marcasite-type NiAs2, +3.6% uniaxial strain along [010] by PBEsol -> lattice constant a 4.663 Å, lattice constant b 5.961 Å, lattice constant c 3.517 Å, density 7.086 g/cm³, mean distance to the nearest neighbour 2.375 Å, shortest distance from Ni to its first shell of neighbours 2.375 Å [experiment: NiAs2 (Pnnm): a = 4.758, b = 5.795, c = 3.545 Å (diffraction, on the paper's own axes); unstrained NiAs2 (rammelsbergite, Pnnm): density 7.091 g/cm³ (calculated from cell, X-ray)]
HfSSe (space group P3m1, no. 156), -2.4% biaxial strain in the (0001) plane by PBE+D3(BJ) -> lattice constant a 3.572 Å, lattice constant c 5.964 Å, density 7.295 g/cm³, mean distance to the nearest neighbour 2.566 Å, shortest distance from S to its first shell of neighbours 2.522 Å, longest distance from S to its first shell of neighbours 2.522 Å
MnCo2Ni (space group Pmm2, no. 25) by PBE -> lattice constant a 2.516 Å, lattice constant b 3.501 Å, lattice constant c 5.032 Å, density 8.671 g/cm³, mean distance to the nearest neighbour 2.463 Å
PtH4 (space group I41md, no. 109) by PBEsol -> lattice constant a 5.270 Å, lattice constant c 5.572 Å, density 8.547 g/cm³, mean distance to the nearest neighbour 1.614 Å, shortest distance from Pt to its first shell of neighbours 1.563 Å, longest distance from Pt to its first shell of neighbours 1.837 Å
HfWO5 (space group I4mm, no. 107), at 3 GPa by PBE -> lattice constant a 5.315 Å, lattice constant c 9.517 Å, density 5.463 g/cm³, mean distance to the nearest neighbour 1.868 Å, shortest distance from O to its first shell of neighbours 1.815 Å, longest distance from O to its first shell of neighbours 2.014 Å
AlInMnNi (space group P4/mmm), +3% biaxial strain in the (001) plane by PBE -> lattice constant a 3.014 Å, lattice constant c 13.18 Å, density 7.088 g/cm³, mean distance to the nearest neighbour 2.638 Å, shortest distance from Mn to its first shell of neighbours 2.645 Å, longest distance from Mn to its first shell of neighbours 3.014 Å
TaTiSi2 (space group Cmmm, no. 65), +1.6% biaxial strain in the (010) plane by LDA -> lattice constant a 3.566 Å, lattice constant b 4.390 Å, lattice constant c 7.564 Å, density 7.994 g/cm³, mean distance to the nearest neighbour 2.581 Å, shortest distance from Si to its first shell of neighbours 2.563 Å
A7 Sb, -1.5% biaxial strain in the (0001) plane by PBEsol -> lattice constant a 4.262 Å, lattice constant c 11.25 Å, density 6.858 g/cm³, mean distance to the nearest neighbour 2.917 Å, shortest distance from Sb to its first shell of neighbours 2.917 Å, longest distance from Sb to its first shell of neighbours 3.289 Å [experiment: unstrained Sb (R-3m): a = 4.308, c = 11.274 Å; unstrained Sb (rhombohedral, R-3m): density 6.7 g/cm³ (293 K)]
CuPt-ordered Ga2AsSb (space group R3m) by r2SCAN -> lattice constant a 4.178 Å, lattice constant c 20.48 Å, density 5.408 g/cm³, mean distance to the nearest neighbour 2.508 Å, shortest distance from As to its first shell of neighbours 2.454 Å, longest distance from As to its first shell of neighbours 2.529 Å
MgY2NiAg (space group Cmmm), +4.5% biaxial strain in the (100) plane by PBEsol -> lattice constant a 10.27 Å, lattice constant b 11.64 Å, lattice constant c 3.771 Å, density 5.429 g/cm³, mean distance to the nearest neighbour 2.781 Å, shortest distance from Ni to its first shell of neighbours 2.457 Å
InGaO3 (space group R3c, no. 161) by PBE -> lattice constant a 5.330 Å, lattice constant c 14.04 Å, density 6.705 g/cm³, mean distance to the nearest neighbour 2.001 Å
SiGe (space group P2/c) by PBE -> lattice constant a 2.773 Å, lattice constant b 7.120 Å, lattice constant c 3.780 Å, density 4.826 g/cm³, mean distance to the nearest neighbour 2.535 Å, β of the conventional cell 111.7 °
Mg2CaHgO4 (space group R3m, no. 160) by PBE+D3(BJ) -> lattice constant a 3.192 Å, lattice constant c 31.87 Å, density 6.260 g/cm³, mean distance to the nearest neighbour 2.229 Å, shortest distance from O to its first shell of neighbours 2.133 Å, longest distance from O to its first shell of neighbours 2.428 Å
Pb4GeSn3 (space group P2, no. 3), -1% uniaxial strain along [001] by r2SCAN -> lattice constant a 6.650 Å, lattice constant b 6.680 Å, lattice constant c 6.617 Å, density 7.105 g/cm³, mean distance to the nearest neighbour 2.804 Å, shortest distance from Pb to its first shell of neighbours 2.787 Å
ZrTiO4 (space group Cmmm, no. 65), -1.5% uniaxial strain along [001] by LDA -> lattice constant a 6.631 Å, lattice constant b 6.675 Å, lattice constant c 3.039 Å, density 5.014 g/cm³, mean distance to the nearest neighbour 1.967 Å, shortest distance from Zr to its first shell of neighbours 2.048 Å [experiment: unstrained ZrTiO4 (orthorhombic, Pbcn): density 5.15 g/cm³ (theoretical density from unit cell)]
ZrTiVN3 (space group P3m1, no. 156), +1.6% uniaxial strain along [1-100] by r2SCAN -> lattice constant a 3.103 Å, lattice constant c 7.379 Å, density 6.324 g/cm³, mean distance to the nearest neighbour 2.136 Å, shortest distance from N to its first shell of neighbours 2.107 Å, longest distance from N to its first shell of neighbours 2.263 Å
Ba2CrSi3 (space group Pnma, no. 62) by PBE -> lattice constant a 8.708 Å, lattice constant b 5.842 Å, lattice constant c 12.61 Å
MgZnCl4, 2D form by PBEsol -> lattice constant a 3.562 Å, lattice constant b 6.165 Å, mean distance to the nearest neighbour 2.459 Å, height between the outermost atoms 2.756 Å
InBiSe (space group P3m1) by PBE+D3(BJ) -> lattice constant a 4.095 Å, lattice constant c 22.78 Å, density 8.085 g/cm³, mean distance to the nearest neighbour 2.983 Å, shortest distance from In to its first shell of neighbours 2.852 Å, longest distance from In to its first shell of neighbours 3.155 Å
Hg2SSe (space group P-4m2, no. 115), +1% biaxial strain in the (001) plane by PBE -> lattice constant a 4.381 Å, lattice constant c 6.051 Å, density 7.326 g/cm³, mean distance to the nearest neighbour 2.642 Å, shortest distance from Hg to its first shell of neighbours 2.621 Å, longest distance from Hg to its first shell of neighbours 2.704 Å
Eu4OCl6 (space group P63mc) by PBE+U -> lattice constant a 9.556 Å, lattice constant c 7.262 Å [experiment: a = 9.441 Å (X-ray diffraction)]
AlB3N4 (space group Imm2, no. 44), at 1 GPa by PBE+D3(BJ) -> lattice constant a 2.635 Å, lattice constant b 12.87 Å, lattice constant c 4.701 Å, density 2.406 g/cm³, mean distance to the nearest neighbour 1.498 Å, shortest distance from B to its first shell of neighbours 1.365 Å
NiAl7 (space group I4/mmm, no. 139) by PBEsol -> lattice constant a 3.921 Å, lattice constant c 15.57 Å, density 3.434 g/cm³, mean distance to the nearest neighbour 2.696 Å, shortest distance from Ni to its first shell of neighbours 2.670 Å, longest distance from Ni to its first shell of neighbours 2.773 Å
Cu4In3AlO8 (space group P2/m), -1% uniaxial strain along [001] by r2SCAN -> lattice constant a 5.574 Å, lattice constant b 3.193 Å, lattice constant c 11.56 Å, density 6.141 g/cm³, mean distance to the nearest neighbour 1.900 Å, shortest distance from Cu to its first shell of neighbours 1.829 Å
BeSnAs2 (space group R3m, no. 160) by PBE -> lattice constant a 4.006 Å, lattice constant c 19.81 Å, density 5.021 g/cm³, mean distance to the nearest neighbour 2.410 Å
Co2NiSi6 (space group I4/mmm, no. 139), -2% uniaxial strain along [110] by PBE -> lattice constant a 3.776 Å, lattice constant c 16.26 Å, density 4.946 g/cm³, mean distance to the nearest neighbour 2.310 Å, shortest distance from Si to its first shell of neighbours 2.297 Å, longest distance from Si to its first shell of neighbours 2.343 Å
HfPtTe4 (space group P2/m) by r2SCAN+D3(BJ) -> lattice constant a 6.442 Å, lattice constant b 4.005 Å, lattice constant c 6.743 Å, density 8.440 g/cm³, mean distance to the nearest neighbour 2.755 Å, β of the conventional cell 91.35 °
TiV2NbO8 (space group Pmmm, no. 47) by PBE -> lattice constant a 2.956 Å, lattice constant b 6.574 Å, lattice constant c 6.636 Å, density 4.772 g/cm³, mean distance to the nearest neighbour 1.973 Å, shortest distance from O to its first shell of neighbours 1.963 Å
Nb2Ti3W3N8 (space group P3m1, no. 156), +1% biaxial strain in the (0001) plane by r2SCAN -> lattice constant a 2.922 Å, lattice constant c 22.41 Å, density 9.953 g/cm³, mean distance to the nearest neighbour 2.169 Å, shortest distance from W to its first shell of neighbours 2.143 Å, longest distance from W to its first shell of neighbours 2.194 Å
SnGe3 (space group P3m1, no. 156) by PBE -> lattice constant a 4.219 Å, lattice constant c 6.972 Å, density 5.199 g/cm³, mean distance to the nearest neighbour 2.551 Å, shortest distance from Sn to its first shell of neighbours 2.626 Å, longest distance from Sn to its first shell of neighbours 2.694 Å
SnTiC2 (space group R-3m, no. 166), at 6 GPa by PBEsol -> lattice constant a 3.186 Å, lattice constant c 15.39 Å, density 7.016 g/cm³, mean distance to the nearest neighbour 2.218 Å, shortest distance from C to its first shell of neighbours 2.191 Å, longest distance from C to its first shell of neighbours 2.297 Å
Bi2Sb2STe5 (space group Pm, no. 6), +1.5% uniaxial strain along [100] by PBE+D3(BJ) -> lattice constant a 7.498 Å, lattice constant b 4.243 Å, lattice constant c 10.20 Å, density 7.044 g/cm³, mean distance to the nearest neighbour 2.955 Å, shortest distance from Bi to its first shell of neighbours 2.768 Å